Calculated properties

Compound & Symmetry & System & Theory & Remark & Result & expt. \\
\hline
Ge$_3$N$_8$Si$_2$Sn & Pm & [100] axis strained uniaxially by +0.75% & GGA-PBE & - & mean strain normal to the load axis -0.150 % & - \\
Al$_2$AsSrZn & P3m1 & - & LAK & - & theoretical electronic band gap 0.00 eV & - \\
Bi$_2$O$_2$Te & I4/mmm & - & PW91 & - & density of electronic states g(E) within roughly 0.2 eV on either side of the Fermi level 0.038 states/eV per atom & - \\
ordered PtS$_{0.5}$Se$_{1.5}$ & P1 & - & SevenNet-0 (machine-learned potential) & doubtful: it includes the strain energy of another functional's geometry & ΔE relative to the Pm configuration -0.136 meV/atom & - \\
O$_3$SrTi & Amm2 & - & GGA-PBEsol & - & structural energy difference relative to the P4mm form -0.04 meV/atom & - \\
BaO$_6$SrTi$_2$ & P4mm & [110] axis strained uniaxially by +0.8% & GGA-PBEsol & doubtful & longest center-to-vertex distance in the Sr coordination polyhedron 2.805 Å & - \\
In2GaAlSe6 & P-6m2 & - & SevenNet-0 (machine-learned potential) & - & isotropic shear modulus μ (Hill approximation) 6.04 GPa; modulus of elasticity (Hill average) 17.48 GPa; elastic modulus C$_{11}$ 63.15 GPa; elastic modulus C$_{12}$ 62.54 GPa; elastic modulus C$_{13}$ 39.87 GPa; elastic modulus C$_{33}$ 77.44 GPa & - \\
BrGeN & - & isolated sheet, lattice parameters set to TiNBr values & HSE & - & theoretical electronic band gap 2.42 eV & - \\
rutile HfO$_2$ & - & - & PET-OMat-S (machine-learned potential) & without LO-TO splitting & ω$_{max}$(Γ) 775 cm⁻¹ & HfO2 (P21/c): highest zone-centre phonon = 773 cm⁻¹ (Raman scattering) \\
ordered In$_{0.5}$Ga$_{0.5}$S & R3m & (0001)-plane biaxial strain: +1% & HSE06@PBE & - & theoretical E$_g$^dir 1.392 eV & - \\
fluorite-type CoSi$_2$ & - & [111] axis strained uniaxially by -3% & PET-MAD-S 1.6 (machine-learned potential) & - & average volume per atom 12.3 Å3/atom & unstrained CoSi2 (Fm-3m): volume = 12.87 Å³/atom (diffraction) \\
I$_6$Na$_2$Pt & Fm$\bar{3}$m & - & r²SCAN & - & average volume per atom 38.4 Å3/atom & - \\